MoHfSi$_2$C$_4$ (No. 156) by r²SCAN -> electronic DOS in a window of about ±0.2 eV centered on the Fermi energy 0.252 states/eV per atom, G$_{Hill}$ 58.68 GPa, Young's modulus (Voigt–Reuss–Hill average) 160.0 GPa, C11 330.0 GPa, C12 121.7 GPa, C13 121.4 GPa
Mo$_2$RuSiN$_2$ (No. 99) by r²SCAN -> mean atomic volume 11 Å³/atom
Hf$_4$N$_3$ (No. 166), (0001) in-plane biaxial strain of +3% by r²SCAN -> lattice parameter a 3.299 Å, unit-cell edge length c 30.45 Å, ρ$_{calc}$ 13.12 g cm⁻³, avg. NN distance r$_{NN}$ 2.274 Å, minimum first-shell coordination distance d$_{min}$ of N 2.249 Å, longest N–neighbour distance in the first coordination sphere 2.316 Å [experiment: unstrained Hf4N3 (rhombohedral, R-3m): a = 3.214, c = 31.16 Å]
Mn$_3$Si (No. 225), (001) in-plane biaxial strain of +0.5% by DFT-LDA -> electronic DOS in a window of about ±0.2 eV centered on the Fermi energy 1.233 states/eV per atom, average Fermi velocity 1.688 10⁵ m/s, DOS spin polarization near E$_F$ 52.26 %, highest spin moment of any atom 1.787 μB [experiment: unstrained Mn3Si (Fm-3m): ordered moment = 1.72 μB (single crystal, for Mn, single-crystal neutron diffraction)]